DFT results

Ni2PtAl2Ge(1 1 0) surface (P4/mmm, tetragonal) by DFT (r2SCAN) (remark: on (110), nearest to Ni and Pt) => adsorption energy ΔE_ads of H2 dissociated into neighboring fragments, calculated with r2SCAN 0.07 eV
InSn3 (I-42d, tetragonal) by HSE06+D3 => crystal density 7.59 g cm⁻³, signed distance to the hull of all other phases (positive above) 6 meV atom⁻¹
La5YSc4Al5SiO23N (C2, monoclinic), site: La1 by PBEsol ΔSCF, scaled to measurement => estimated E_abs (Ce³⁺, lowest 4f→5d) 2.03 eV
LiSn2Te3 (P4/mmm) by r2SCAN+rVV10 => E_form -0.44 eV atom⁻¹
SrCd2As6O18(11-23) surface (R-3m, rhombohedral) by r2SCAN+rVV10 => E_surf 0.98 J/m2
NaCaSb (P4/nmm, tetragonal) by r2SCAN+rVV10 => volume per atom 34.4 Å3/atom
YHf2(11-22) surface (P6/mmm, hexagonal) by DFT (r2SCAN) => electron work function 3.49 eV
Nb6CoGa3(0 0 1) surface (Amm2, orthorhombic) by DFT (r2SCAN) => E_surf 2.39 J/m2
NaBi2FeO6(01-12) surface (R3, rhombohedral) by r2SCAN+U+rVV10 (remark: may be polar) => E_surf 0.94 J/m2
Hf5Sn2B8 (P-6m2, hexagonal) by DFT (r2SCAN) => elastic shear modulus 127 GPa, Young's modulus 302 GPa
Zr3As(1 1 0) surface (P4_2/n, tetragonal) by DFT (r2SCAN) => electron work function 3.15 eV
Cd(OH)F (Pnma, orthorhombic) by hybrid DFT (HSE06) => theoretical minimum direct energy gap 3.75 eV, theoretical band-gap energy (incl. SOC) 3.75 eV
Ac3SnC(3 1 0) surface (Pm-3m, cubic) by r2SCAN+rVV10 => E_surf 0.89 J/m2
Cs2NaGaF6 (Fm-3m), (110) surface by DFT (r2SCAN) => E_surf 0.42 J/m2
Hf2TaOs4In (P4/mmm, tetragonal) by DFT (r2SCAN) => E_form -0.44 eV atom⁻¹
AlTaN2 (P63/mmc) by TASK => theoretical direct–fundamental bandgap difference (TASK) 0.39 eV
K2V(PO4)2 (P-3, trigonal), element: O by r2SCAN+U => surface V_O formation energy 4.74 eV
TbNiSn (Pnma, orthorhombic) by DFT (r2SCAN) => elastic shear modulus 45 GPa, Young's modulus 117 GPa
AcAl2 (Imma, orthorhombic) by DFT (r2SCAN) => current spin polarization (I_maj − I_min)/(I_maj + I_min) 0.00 %, smallest principal value of the plasma frequency tensor 2.71 eV, maximum plasma frequency over all directions 3.08 eV, resistivity scaling figure of merit ρ_0 × λ 26.5 10⁻¹⁶ Ω m², best-axis ρλ product 25.1 10⁻¹⁶ Ω m², ρ_0λ along the worst transport axis 27.9 10⁻¹⁶ Ω m²
Ca15CdIn31AlO64 (R3m, rhombohedral) by DFT (r2SCAN) => theoretical band gap 2.35 eV
CaIrO3 (C2/m, monoclinic) by DFT (r2SCAN) => volume per atom 12.5 Å3/atom [experimental value: CaIrO3 (Cmcm): volume 11.31 Å³/atom (205 K, diffraction)]
LuO(OH) (Pnma) by DFT (r2SCAN) => B_0 40 GPa
LiAlSi2C3 (Cmc2_1, orthorhombic) by DD-r2SCANH => DD-r²SCANH E_g(min. direct) − E_g(fundamental) 0.00 eV
TiNi14Si(0 0 1) surface (C2/m, monoclinic) by DFT (r2SCAN) (remark: on the TiNi8Si3 side of (001), with the saddle 0.45 eV below the gas) => r²SCAN barrier height E_b for dissociative chemisorption of gaseous NH3 0.00 eV